Calculated properties

| Formula | Space group | System | Theory | Remark | Result | experiment |
|---|---|---|---|---|---|---|
| trigonal PtNi2 intermetallic | P-3m1, No. 164 | - | PBE | - | net magnetization 0.53 Bohr magnetons per atom | - |
| rhombohedral ordered Cd0.5Hg0.5S | R3m, No. 160 | under biaxial strain of +2.4% in the (0001) plane, other dimensions fixed | r2SCAN | - | theoretical lowest direct band-gap energy E_dir 0.391 eV | - |
| monoclinic Sc2Se2Te2Zn | C2, No. 5 | - | SevenNet-l3i5 (machine-learned potential) | without LO-TO splitting | maximum zone-center phonon frequency (no LO-TO splitting) 247 1/cm | - |
| Mg2GeSiN4 | Pc | +4.5% shear strain between [100] and [010] | PBEsol | - | theoretical energy band gap 3.38 eV | - |
| beta-Sn | - | -0.8% strain applied along the [110] axis | PBE | - | lowest Γ-point phonon frequency excluding acoustic modes (imaginary reported as negative) 43.55 1/cm | - |
| MnP-type GeNi | - | under biaxial strain of +1.6% in the (001) plane | AM05 | - | DOS near E_F (about ±0.2 eV) 0.287 states/eV per atom | - |
| cubic C3NTi4 | Pm-3m, No. 221 | +3% strain applied along the [001] axis | r2SCAN | - | theoretical energy band gap 0.00 eV | - |
| trigonal ordered In0.5Ga0.5P | P3m1, No. 156 | +3% strain applied along the [11-20] axis | GFN1-xTB (tight binding) | - | energy relative to the unstrained structure 5.625 meV atom⁻¹; uniaxial stress σ (positive in tension) 2.488 GPa | - |
| rhombohedral ordered Cs0.5K0.5Cl | R-3m, No. 166 | under biaxial strain of +1% in the (0001) plane, other dimensions fixed | GW (G0W0@PBE) | - | theoretical energy band gap 7.62 eV | - |
| tetragonal ordered BaZr0.5Hf0.5O3 | P4/mmm, No. 123 | - | vdW-DF-C09 | - | theoretical lowest direct band-gap energy E_dir 3.263 eV | - |
| B2 RuAl | Pm-3m | +1% biaxial strain in the (111) plane | r2SCAN | - | DOS near E_F (about ±0.2 eV) 0.779 states/eV per atom; average electron speed at the Fermi level 5.661 10⁵ m/s; energy relative to the unstrained structure 3.591 meV atom⁻¹; direction-averaged in-plane stress σ_ip (positive for tension) 4.352 GPa | - |
| rock-salt LaP | - | - | PBEsol | without LO-TO splitting | maximum zone-center phonon frequency (no LO-TO splitting) 169 1/cm | - |
| cubic Sr2Ta2O7 (strontium tantalum oxide) | Fd-3m, No. 227 | - | mBJ | - | average electron effective mass 0.81 m_e | - |
| KTlTeCl6 | P4/nmm | - | PET-OMat-S (machine-learned potential) | - | volume 31.1 A^3/atom | - |
| trigonal ordered MoSe0.5Te1.5 | P3m1, No. 156 | -1.6% strain applied along the [0001] axis | PBE0 | doubtful: the step to a band edge, which was taken from another method's bands, may not hold here | theoretical lowest direct band-gap energy E_dir 1.914 eV | - |
| trigonal GeSi6Sn5 | P3m1, No. 156 | under biaxial strain of -2% in the (0001) plane | PET-OMat-S+D3(BJ) (machine-learned potential) | - | energy relative to the unstrained structure 8.260 meV atom⁻¹; direction-averaged in-plane stress σ_ip (positive for tension) -2.659 GPa | - |
| cubic ordered V3Ge0.5Si0.5 | Pm-3, No. 200 | +2.4% strain applied along the [001] axis | SevenNet-l3i5 (machine-learned potential) | - | volume 13.4 A^3/atom | - |
| TiTaSi2 | Immm | - | PBE | - | distance from Si to its farthest first-shell neighbor 2.976 Å | - |
| orthorhombic HfMoSi2 (hafnium molybdenum silicide) | Pmm2, No. 25 | - | PBE | doubtful: it includes the strain energy of another functional's geometry | heat of formation -0.33 eV atom⁻¹ | - |
| orthorhombic ordered AlP0.25As0.75 | Amm2, No. 38 | - | HSE06 | - | theoretical lowest direct band-gap energy E_dir 2.174 eV | - |
| TaCoMo | P3m1 | - | PBE | - | DOS near E_F (about ±0.2 eV) 1.075 states/eV per atom; average electron speed at the Fermi level 3.206 10⁵ m/s; degree of spin polarisation around E_F -5.37 %; maximum spin magnetic moment on a single atom 1.565 Bohr magnetons | - |
| rutile CoF2 | - | - | PBEsol | - | volume 11.4 A^3/atom | volume = 11.68 Å³/atom (293 K, diffraction) |
| orthorhombic Fe2CoPt3Ni2 intermetallic | Pmm2, No. 25 | - | PBE | - | a 3.702 Å; cell parameter along the b axis 3.781 Å; cell parameter along the c axis 7.499 Å; mass density 13.82 g/cm³; average nearest-neighbor distance ⟨d_NN⟩ 2.597 Å; shortest bond length from Fe to its first coordination sphere 2.579 Å | - |
| Cs2FI | R-3m | - | PET-MAD-S 1.6 (machine-learned potential) | without LO-TO splitting | maximum zone-center phonon frequency (no LO-TO splitting) 142 1/cm | - |
| FeAsS | P21/c | -1.5% biaxial strain in the (100) plane | PBE | doubtful | static ε_r 35.7 | - |
| VZrSe4 (vanadium zirconium selenide) | - | 2D sheet | PBE+rVV10L | - | DOS near E_F (about ±0.2 eV) 0.492 states/eV per atom; degree of spin polarisation around E_F 79.57 %; maximum spin magnetic moment on a single atom 1.207 Bohr magnetons | - |
| SnSiO4 | Pmmm | at 20 GPa | PBE+D3(BJ) | - | theoretical energy band gap 2.20 eV | - |
| HfTiGe2O8 | I-4 | - | LDA | - | theoretical lowest direct band-gap energy E_dir 2.530 eV | - |
| rhombohedral ScIn3B3 (scandium indium boride) | R3m, No. 160 | under biaxial strain of +4.5% in the (0001) plane, other dimensions fixed | PBE | - | theoretical energy band gap 0.00 eV | - |
| orthorhombic MgAgP (magnesium silver phosphide) | Pnma, No. 62 | - | PBE | - | a 6.846 Å; cell parameter along the b axis 3.993 Å; cell parameter along the c axis 7.785 Å; mass density 5.092 g/cm³; average nearest-neighbor distance ⟨d_NN⟩ 2.574 Å; shortest bond length from P to its first coordination sphere 2.531 Å | - |
| orthorhombic HfO3Sr | Pnma, No. 62 | - | r2SCAN | - | volume 13.6 A^3/atom | - |
| CdIn2GeO6 | P-6m2 | at 5 GPa | MACE-MPA-0 (machine-learned potential) | - | volume 13.1 A^3/atom | - |